DFT results

| compound | symmetry | case | expt. | theory | WF [eV] |
|---|---|---|---|---|---|
| monoclinic TaMoS₄ | No. 8 | freestanding sheet, 2 layers | - | PBE+D3(BJ) | 5.9 |
| Ni3Sn4 | C2/m | (001) surface, 10.0 Å film | - | PBEsol | 4.4 |
| WC-type NbN | No. 187 | (112̄0) slab, 8.9 Å film | NbN (phase not stated): work function 3.92 eV | PW91 | 4.1 |
| hexagonal NbReSi | No. 189 | (101̄0) slab, 11.9 Å film | - | r2SCAN | 4.5 |
| 1T'-MoTe₂ | - | freestanding sheet, 1 layer | MoTe2 (1T' (monoclinic), P21/m): work function 4.5 eV (film, UPS) | rev-vdW-DF2 | 4.5 |
| NbC | - | thin (110)-oriented layer, about 13 Å thick, with V for the outermost Nb | - | PBE | 4.3 |
| β-brass (CuZn) | Pm-3m | (110) surface, 10.3 Å film | - | PBEsol | 4.8 |
| Nb2CN | Pmmn | (001) surface, 6.3 Å film | - | PBEsol | 3.4 |